| compound | symmetry | measured | functional | result |
|---|---|---|---|---|
| VAsP | C2/m | - | r2SCAN meta-GGA | net spin moment 0.00 μB/atom |
| marcasite-type ruthenium diantimonide | - | smallest direct gap 0.79 eV (orthorhombic marcasite-type, single crystal, along c, infrared reflectivity) | HSE06 hybrid DFT | calculated smallest valence-to-conduction band separation at the same k-point 0.90 eV |
| ordered Mg3.5Cd0.5Ta2O9 | P3 | - | r2SCAN+rVV10 | mass per unit volume 6.56 g/cc; energy above the convex hull of competing phases 11 meV per atom; atomisation energy per atom 6.31 eV/atom |
| SrAg2Bi2 | P4/nmm | - | r2SCAN meta-GGA | mass per unit volume 8.43 g/cc; energy above the convex hull of competing phases 55 meV per atom; atomisation energy per atom 2.80 eV/atom; density of states at the Fermi level 0.27 per eV per atom |
| NaZnP | P63/mmc | - | r2SCAN+rVV10 | volume per atom 19.5 A^3/atom |
| Ag3AsBr6 | R-3 | - | r2SCAN meta-GGA | ε_inf 5.77; lowest optical phonon frequency at Γ 24 cm⁻¹; highest zone-centre phonon wavenumber with the longitudinal-optical (LO) correction 194 cm⁻¹; mean infrared-active phonon frequency 63 cm⁻¹ |
| PdSiSe | P213 | - | DFT-LDA | enthalpy of formation -0.49 eV/atom |
| ZrSnS3 | Pnma | - | r2SCAN+rVV10 | largest principal effective mass of holes 1.36 mₑ; separation ΔE between the top valence band and the next lower band at the hole band edge 0.39 eV; minimum CB to CB+1 separation ΔE_min around the CBM 0.00 eV; minimum splitting between the top two valence bands near the VBM 0.13 eV; magnitude of the exchange splitting of the conduction band edge 0.00 eV; depth of the highest opposite-spin valence state below the valence band maximum 0.00 eV |
| SrGa2GeO6 | C2/m | - | r2SCAN meta-GGA | mass per unit volume 5.06 g/cc; energy above the convex hull of competing phases 47 meV per atom; atomisation energy per atom 5.10 eV/atom |
| TbCrSe3 | Pnma | - | r2SCAN meta-GGA | electron effective mass 1.04 mₑ |
| Li3Sn3AsP2 | P31m | - | r2SCAN meta-GGA | ε_inf 10.56; wavenumber of the softest optical phonon 57 cm⁻¹; highest zone-centre phonon wavenumber with the longitudinal-optical (LO) correction 329 cm⁻¹; vibrational frequency of lithium moving in phase with its own copies 206 cm⁻¹ |
| CaPb3Br8 | R-3m | - | HSE06 hybrid DFT | calculated bandgap energy 3.43 eV |
| AlTi3N2 | P63/mmc | - | r2SCAN meta-GGA | bandwidth of hyperbolic dispersion 0.00 eV; C*ab 1; L* 80; redness (a*) 1; CIELAB yellow-blue coordinate b* 0.00; minimum plasma energy over polarizations 2.45 eV |
| NaScSn | P4/nmm | - | r2SCAN meta-GGA | net spin moment 0.00 μB/atom |
| Co2H | Pn-3m | - | r2SCAN meta-GGA | volume per atom 8.2 A^3/atom |
| TiTa3S8 | P-3m1 | - | r2SCAN, for the best-conducting or the mean polarisation | lowest plasmon energy (best-conducting or mean polarization) 21.32 eV |